First-principles data

When Hf3Co2In3 (P-62m) is calculated with HSE, the volume is 18.3 Å³ per atom. When delafossite CuGaO2 is calculated with MACE-MPA-0 (machine-learned potential), the volume is 11.5 Å³ per atom. Experiment gives it a volume of 11.32 Å³/atom (diffraction).